{"compound": "SnTiSr2O6", "space_group": "P4/mmm, tetragonal", "system": "in the Ba2TiSnO6 lattice", "method": "DFT (PBE)", "conduction-band effective mass [mₑ]": 0.69}
{"compound": "orthorhombic CaCl2", "space_group": "Pnnm", "system": "-1% biaxial strain in the (100) plane", "method": "AM05", "calculated electronic band gap [eV]": 5.4, "observed": "unstrained CaCl2 (Pnnm): band gap 10.5 eV (single crystal, XPS and quantum yield)"}
{"compound": "Ga2B2N3P", "space_group": "Pmm2, orthorhombic", "method": "HSE06@PBE", "calculated electronic band gap [eV]": 2.3}
{"compound": "GaP", "space_group": "F-43m", "system": "on the lattice of GaAs", "method": "RPBE+D3", "G_H [GPa]": 43.34, "modulus of elasticity (Hill average) [GPa]": 98.17, "c11 [GPa]": 87.85, "c12 [GPa]": 22.87, "c44 [GPa]": 52.57, "observed": "GaP (zincblende, F-43m): C12 62.53 GPa (single crystal, 300 K, n-type, 1-8e16 cm-3), C44 70.47 GPa (single crystal, 300 K, n-type, 1-8e16 cm-3); unstrained GaP (F-43m): shear modulus 56.5 GPa, Young's modulus 140 GPa, C11 140.5 GPa (298 K)"}
{"compound": "InCr3N4", "space_group": "Pm-3m, cubic", "method": "DFT (PBE)", "remark": "not the ground state", "G_H [GPa]": 121.5, "modulus of elasticity (Hill average) [GPa]": 304.8, "c11 [GPa]": 363.7, "c12 [GPa]": 127.7, "c44 [GPa]": 124.0, "maximum local spin moment [μ_B]": 2.522}
{"compound": "CuCo", "space_group": "P4/mmm, tetragonal", "method": "DFT (PBE)", "remark": "doubtful: it includes the strain energy of another functional's geometry", "energy relative to the R-3m ordering [meV per atom]": 34.99}
{"compound": "Sn3GeO8", "space_group": "C2/m", "system": "-2.4% uniaxial strain along [010]", "method": "DFT (PBEsol)", "V/N [A^3/atom]": 11}
{"compound": "Hg2SSe", "space_group": "Cm", "method": "DFT (PBEsol)", "density [g/cm3]": 7.804, "average nearest-neighbor distance [angstrom]": 2.578, "lattice parameter a [angstrom]": 15.72, "lattice parameter b [angstrom]": 4.255, "c [angstrom]": 10.14, "conventional unit-cell parameter β [degrees]": 105.4}
{"compound": "AgAu2Sn", "space_group": "F-43m", "method": "PET-OMAD-S (machine-learned potential)", "formation energy from the elements [eV atom⁻¹]": 0.0}
{"compound": "B1 zinc oxide", "method": "DFT (PBE)", "G_H [GPa]": 61.80, "modulus of elasticity (Hill average) [GPa]": 164.9, "VRH Poisson's ratio": 0.334, "isotropic aggregate V_P [km s⁻¹]": 6.121, "isotropic aggregate V_S [km s⁻¹]": 3.055, "Debye characteristic temperature from elastic data [K]": 470.5, "observed": "ZnO (P63mc): Poisson's ratio 0.345 (isotropic average of measured elastic constants), longitudinal speed of sound 6.4 km/s (300 K), transverse speed of sound 2.73 km/s (303 K); ZnO (hexagonal, P63mc): shear modulus 45 GPa (polycrystal, 293 K); ZnO (wurtzite, P63mc): Young's modulus 126 GPa (Voigt average from measured single-crystal stiffnesses); ZnO (zincite, P63mc): Debye temperature 410 K (from elastic constants)"}
{"compound": "Al2CTe", "space_group": "R3m, rhombohedral", "system": "-1% axial strain in the [1-100] direction", "method": "SevenNet-l3i5 (machine-learned potential)", "V/N [A^3/atom]": 18}
{"compound": "L12 Cu3Ag", "space_group": "Pm-3m", "system": "-2% biaxial strain in the (001) plane", "method": "DFT (PBEsol)", "V/N [A^3/atom]": 13}
{"compound": "GeSb2Te4", "space_group": "R3m", "method": "DFT (PBEsol)", "remark": "doubtful: it includes the strain energy of another functional's geometry", "relative total energy (R-3m phase taken as zero) [meV per atom]": -93.87}
{"compound": "TaCrSiC", "space_group": "P-3m1", "system": "at 15 GPa", "method": "DFT (PBEsol)", "DOS within ~0.2 eV of E_F [states/eV per atom]": 0.667}
{"compound": "AuLa", "space_group": "Cmcm, orthorhombic", "system": "(001)-plane biaxial strain: +1%, cell clamped out of plane", "method": "DFT (PBEsol)", "DOS within ~0.2 eV of E_F [states/eV per atom]": 0.745, "Fermi velocity averaged over the Fermi surface [10⁵ m/s]": 4.331, "energy difference ΔE with respect to the unstrained lattice [meV per atom]": 2.532, "mean in-plane stress σ_∥ (positive = tensile) [GPa]": 1.462}
{"compound": "zincblende boron phosphide", "space_group": "F-43m, cubic", "system": "(110) plane strained biaxially by -1.2%", "method": "GFN1-xTB (tight binding)", "calculated minimum vertical band gap [eV]": 3.041, "observed": "BP (F-43m): smallest direct gap 4.25 eV (film, photo- and electroreflectance)"}
{"compound": "CuAu-ordered AlGaN2", "system": "(110) plane strained biaxially by +3%", "method": "DFT (PBEsol)", "(110) out-of-plane strain [%]": -3.461}
{"compound": "Ni2GeSi", "space_group": "Pmm2, orthorhombic", "method": "DFT (PBE)", "V/N [A^3/atom]": 14}
{"compound": "CoRuTa2", "space_group": "P4/mmm, tetragonal", "method": "DFT (PBE)", "remark": "not the ground state", "DOS within ~0.2 eV of E_F [states/eV per atom]": 0.981, "Fermi velocity averaged over the Fermi surface [10⁵ m/s]": 2.702, "spin polarization near the Fermi level [%]": -14.86, "maximum local spin moment [μ_B]": 1.358}
{"compound": "Au5HCl4", "space_group": "I4/mmm, tetragonal", "system": "under 4.5 GPa", "method": "DFT-LDA", "remark": "doubtful: the gap is so narrow that the bands may be crossed or inverted", "calculated minimum vertical band gap [eV]": 0.082}
{"compound": "ZrSnO3", "space_group": "P4mm, tetragonal", "method": "MACE-MPA-0 (machine-learned potential)", "formation energy from the elements [eV atom⁻¹]": -2.5}
{"compound": "YF3 (yttrium fluoride)", "space_group": "Pm-3m, cubic", "system": "relaxed from the R32 structure", "method": "DFT (PBEsol)", "V/N [A^3/atom]": 20, "observed": "YF3 (Pnma): volume 11.95 Å³/atom (diffraction)"}
{"compound": "InNi2Nb", "space_group": "P4/mmm, tetragonal", "method": "DFT (PBE)", "DOS within ~0.2 eV of E_F [states/eV per atom]": 0.743, "Fermi velocity averaged over the Fermi surface [10⁵ m/s]": 3.019}
{"compound": "ZnCdMg2Se4", "space_group": "Pm, monoclinic", "method": "HSE06@PBE", "calculated minimum vertical band gap [eV]": 2.378}
{"compound": "rutile SnO2", "space_group": "P42/mnm", "method": "DFT (PBEsol)", "V/N [A^3/atom]": 12, "observed": "volume 11.92 Å³/atom (diffraction)"}
{"compound": "Al2CS", "space_group": "R3m", "system": "+1% uniaxial strain along [11-20]", "method": "DFT (PBE)", "calculated minimum vertical band gap [eV]": 1.768}
{"compound": "CuAu", "space_group": "P-6m2, hexagonal", "method": "DFT-LDA", "remark": "doubtful: it includes the strain energy of another functional's geometry", "formation energy from the elements [eV atom⁻¹]": 0.1, "observed": "CuAu (CuAu I, P4/mmm): formation enthalpy -17.9 kJ/mol (298 K)"}
{"compound": "ReWTe4", "space_group": "P21/m, monoclinic", "method": "rev-vdW-DF2", "mean bond length between the Te site and its 3 nearest neighbours [angstrom]": 2.755}
{"compound": "Cu2ZnSnS4 (CZTS)", "space_group": "I-4, tetragonal", "method": "GLLB-SC", "calculated minimum vertical band gap [eV]": 1.154}
{"compound": "SnHfPb2O6", "space_group": "I4mm, tetragonal", "method": "DFT (PBEsol)", "density [g/cm3]": 9.683, "average nearest-neighbor distance [angstrom]": 2.140}
{"compound": "WCrP2Cl2", "space_group": "P-6m2", "method": "rev-vdW-DF2", "DOS within ~0.2 eV of E_F [states/eV per atom]": 0.829}
{"compound": "Pd3Co3Fe2", "space_group": "R-3m, rhombohedral", "method": "DFT (PBEsol)", "net magnetic moment μ [μB per atom]": 1.5}